Formula, Space group, System, Functional, Remark, Result, measured
monoclinic Ba₄Zn₂PNAs₂, "Pm, #6", -1.5% biaxial strain in the (001) plane, BLYP+D3(BJ), -, hole effective mass m_h* harmonically averaged over directions 0.273 m_e, -
tetragonal Ba₂Pb₂As₂O, "I4/mmm, #139", -, MS-PBEl, doubtful: it includes the strain energy of another functional's geometry, heat of formation -0.91 eV per atom, -
orthorhombic FeCo₃Ni₄, "Immm, #71", -, EAM (force field), -, V/N 11.1 Å3/atom, -
ZrRuCoMg, F-43m, -, RPA@r2SCAN, doubtful: it includes the strain energy of another functional's geometry, heat of formation -0.19 eV per atom, -
rhombohedral CaCu₄As₂, "R3̄m, #166", -, r2SCAN, -, a 4.123 angstrom; lattice constant c 22.67 angstrom; density ρ 6.627 g/cm3; mean distance to the closest neighbouring atom 2.520 angstrom; shortest As–neighbor distance in the first coordination shell 2.437 angstrom; distance from As to its farthest first-shell neighbor 2.441 angstrom, -
cubic CuVO₃, "Im3̄, #204", +0.8% biaxial strain in the (111) plane, r2SCAN, -, a 7.233 angstrom; density ρ 5.706 g/cm3; mean distance to the closest neighbouring atom 1.942 angstrom; shortest Cu–neighbor distance in the first coordination shell 1.951 angstrom; distance from Cu to its farthest first-shell neighbor 2.576 angstrom; perpendicular strain ε_⊥ along the (111) normal -0.788 %, unstrained CuVO3 (Im-3): a = 7.248 Å (polycrystal)
monoclinic W₂ReSSe₅, "Cm, #8", +3% biaxial strain in the (001) plane, r2SCAN+rVV10, -, DOS within ~0.2 eV of E_F 0.534 states/eV per atom, -
monoclinic InAl₂AsSb₂, "Cm, #8", -, PBEsol, doubtful, hole effective mass m_h* harmonically averaged over directions 0.122 m_e, -
Zr3Rh2PdAlIn2, Amm2, -2% biaxial strain in the (001) plane, HSE06, -, DOS within ~0.2 eV of E_F 0.297 states/eV per atom; average in-plane stress (σ_xx + σ_yy)/2 (tensile > 0) -4.114 GPa, -
W3MoSe6Te2, Pmm2, +4.5% shear strain between [010] and [001], r2SCAN+D3(BJ), -, mean distance to the closest neighbouring atom 2.559 angstrom; shortest Se–neighbor distance in the first coordination shell 2.519 angstrom; distance from Se to its farthest first-shell neighbor 2.549 angstrom, -
tetragonal Ba₂TaSnO₆, "P4/mmm, #123", -, HSE06, -, V/N 14.5 Å3/atom, -
YNi2TaO6, R3, on the lattice of ScNi2TaO6, TASK, -, maximum site-projected spin moment 1.602 μB, -
cubic Rb₂LiHoF₆, "Fm3̄m, #225", -, SevenNet-l3i5 (machine-learned potential), -, G_H 15.18 GPa; E_VRH 39.93 GPa; Poisson's ratio ν_H in the Hill approximation 0.315; longitudinal sound velocity v_l (polycrystalline) 3.481 km/s; polycrystalline transverse sound velocity 1.810 km/s; Debye temperature Θ_D from the average sound velocity 237.5 K, -
Fe2Au6Ag, C2/m, -, mBEEF, -, DOS within ~0.2 eV of E_F 0.517 states/eV per atom; spin polarisation of the electronic states near the Fermi level -51.43 %; maximum site-projected spin moment 3.341 μB, -
tetragonal Sc₂MnAuC, "P4/mmm, #123", -, PET-OMat-S (machine-learned potential), not the ground state, G_H 71.06 GPa; E_VRH 177.4 GPa; elastic stiffness c11 234.0 GPa; elastic stiffness c12 28.02 GPa; elastic stiffness c13 58.50 GPa; elastic stiffness c33 320.5 GPa, -
cubic BaLa₂O₄, "Fd3̄m, #227", -, HSE06, -, heat of formation -3.33 eV per atom, -
orthorhombic TaAu₅, "Cmmm, #65", -, r2SCAN+D3(BJ)-ATM, -, heat of formation 0.08 eV per atom, -
PtS, P42/mmc, "+1.5% biaxial strain in the (001) plane, other dimensions held", LDA, -, calculated band gap E_g 0.25 eV, "unstrained PtS (P42/mmc): band gap = 1.4 eV (powder, diffuse reflectance)"
C10H10F6BrN2P, C2/m, -, r2SCAN+D3(BJ), -, heat of formation -0.73 eV per atom, -
TiCo2Sn, P4/mmm, -0.5% biaxial strain in the (001) plane, mBEEF, -, net magnetization 0.52 μB/atom, unstrained TiCo2Sn (Fm-3m): saturation moment per atom = 0.49 μB
rhombohedral Ga₅Al₂N₅Sb₂, "R3m, #160", -, r2SCAN, -, heat of formation -0.49 eV per atom, -
tetragonal UAuSb₂, "P4/nmm, #129", -, BEEF-vdW, not the ground state, net magnetization 0.65 μB/atom, "saturation moment per atom = 0.2 μB (1.9 K, spontaneous magnetization)"
monoclinic Pt₄S₅Te₃, "Pm, #6", -, r2SCAN+D3(BJ), -, V/N 20.8 Å3/atom, -
orthorhombic AlSb (aluminium antimonide), "Cmcm, #63", -, LDA, without LO-TO splitting, ω_max(Γ) 249 cm^-1, AlSb (F-43m): highest zone-centre phonon = 319 cm⁻¹ (infrared reststrahlen reflectivity)
monoclinic Zr₂V₂B₃, "C2/m, #12", +2% biaxial strain in the (010) plane, r2SCAN, -, V/N 14.1 Å3/atom, -
monoclinic Nb₁₀W, "C2/m, #12", -, PBEsol, -, DOS within ~0.4 eV of E_F 1.289 states/eV per atom, -
cubic Fe₂Al₃Sn, "Fd3̄m, #227", -, HSE06, -, calculated band gap E_g 0.00 eV, -
trigonal Sr₂In₆Cd, "P3̄m1, #164", -, HSEsol, -, DOS within ~0.2 eV of E_F 0.382 states/eV per atom, -
rock-salt indium mononitride, "Fm3̄m, #225", -2.4% biaxial strain in the (001) plane, r2SCAN, -, lowest ω_opt(Γ) (< 0 if imaginary) 172.1 cm^-1, -
trigonal YTaN₂, "P3m1, #156", P3m1 order with 12% unlike pairs, r2SCAN, -, V/N 12.3 Å3/atom, -
triclinic C₂₀H₁₀N₂, "P1̄, #2", at 3 GPa, rVV10, -, electron band mass 2.18 m_e, -
tetragonal LaYO₂Te, "I4mm, #107", -2.4% biaxial strain in the (001) plane, r2SCAN+rVV10, -, hole effective mass m_h* harmonically averaged over directions 0.459 m_e; E_strained − E_unstrained 14.77 meV atom⁻¹; average in-plane stress (σ_xx + σ_yy)/2 (tensile > 0) -4.967 GPa, -